MACE-MPA-0 (machine-learned potential) gives Ta3Os (Pm-3n) (+1.5% uniaxial strain along [110]) a V/N of 16.9 Å3/atom.
LDA gives Y2BiO2 (I4/mmm) (+1.2% uniaxial strain along [100]) a V/N of 19.1 Å3/atom.
r2SCAN predicts that HgCd2S2Te (Cm, No. 8) (at 3 GPa) has a V/N of 27.2 Å3/atom.
PBEsol predicts that PtCu6Rh (P-6m2, No. 187) has a V/N of 12.2 Å3/atom.
r2SCAN gives NiCu10Al3 (P3m1) (at 8 GPa) a V/N of 11.5 Å3/atom.
PBEsol gives Zn6CuMn (P4/mmm, No. 123) (+2% biaxial strain in the (001) plane) a V/N of 13.3 Å3/atom.
rev-vdW-DF2 gives CoGe2F6 (P-1, No. 2) a V/N of 15.5 Å3/atom.
r2SCAN gives Al2PAs (P3m1, No. 156) a V/N of 21.6 Å3/atom.
SevenNet-0 (machine-learned potential) gives GaRhPu (P-62m, No. 189) (remark: not the ground state; doubtful: it relaxed to a cell whose proportions differ from the given one's by over 8%) a V/N of 18.5 Å3/atom.
PBEsol gives CuZn7 (Fmmm, No. 69) (-4.5% biaxial strain in the (010) plane) a V/N of 12.9 Å3/atom.
GFN1-xTB (tight binding) gives ZrIr7 (Fm-3m) (-1% uniaxial strain along [110]) a V/N of 16.4 Å3/atom.
PBEsol predicts that NbTaO5 (Pm, No. 6) (at 2.5 GPa) has a V/N of 13.6 Å3/atom.
HSE06+D3(BJ) predicts that W3S2Se2Te2 (P3m1) (-1% biaxial strain in the (0001) plane) has a V/N of 19.7 Å3/atom.
LDA gives 1T-palladium diselenide (P-3m1, No. 164) (-1.2% uniaxial strain along [0001]) a V/N of 18.6 Å3/atom. Experimentally, unstrained PdSe2 (Pbca) has a volume of 21.20 Å³/atom (diffraction).
r²SCAN+D3(BJ) gives Pt2Hf2S3Se5 (P3m1, No. 156) (at 4 GPa) a V/N of 20.5 Å3/atom.
PBEsol predicts that TiAl3-type Pd3In (I4/mmm) (-1.5% uniaxial strain along [100]) has a V/N of 15.6 Å3/atom.
r²SCAN+SOC predicts that ZrAgZn (P-62m) has a V/N of 18.2 Å3/atom.
PET-OMAD-S (machine-learned potential) gives PdHf5 (Cmmm, No. 65) (+1% uniaxial strain along [100]) a V/N of 20.3 Å3/atom.
r²SCAN+SOC predicts that SnCu8Ge (P422, No. 89) (+1% uniaxial strain along [110]) has a V/N of 14.1 Å3/atom.
MACE-MPA-0 (machine-learned potential) predicts that magnesium aluminum oxide spinel (Fd-3m, No. 227) (-0.5% biaxial strain in the (110) plane) has a V/N of 9.6 Å3/atom. In the lab, unstrained MgAl2O4 (Fd-3m) shows a volume of 9.45 Å³/atom (diffraction).
HSE06 predicts that Zn3Hg2MgTe6 (P3m1, No. 156) (-3.6% biaxial strain in the (10-10) plane) has a V/N of 30.6 Å3/atom.
PBEsol gives Cd2HgS3 (P3m1) a V/N of 25.0 Å3/atom.
EAM (force field) predicts that CoPd2Ni9 (I4/mmm) (I4/mmm order with 67% unlike pairs) has a V/N of 11.7 Å3/atom.
PET-OMAD-S (machine-learned potential) predicts that AgPd2Sr2 (Immm, No. 71) has a V/N of 23.5 Å3/atom.
LDA predicts that CdSnF6 (R-3) has a V/N of 13.4 Å3/atom. Measurements on it find a volume of 15.06 Å³/atom (diffraction).
r²SCAN+SOC gives Au5Zn4Al (P4/mmm) a V/N of 15.6 Å3/atom.
vdW-DF3-opt2 predicts that C2H3P (Cmc21, No. 36) (at 1.5 GPa) has a V/N of 11.2 Å3/atom.
PET-OMAD-S (machine-learned potential) gives SnScN2 (P4/mmm, No. 123) a V/N of 12.4 Å3/atom.
MACE-MPA-0 (machine-learned potential) predicts that AlCoRhMn (P-42m, No. 111) has a V/N of 12.9 Å3/atom.
PBEsol predicts that Ti2ZrHfN4 (R3m, No. 160) (at 9 GPa) has a V/N of 10.2 Å3/atom.
r2SCAN predicts that AgY2Ge6 (Amm2, No. 38) has a V/N of 20.4 Å3/atom.
r2SCAN gives Mn4V2GeSi (I4mm, No. 107) (remark: doubtful) a V/N of 11.6 Å3/atom.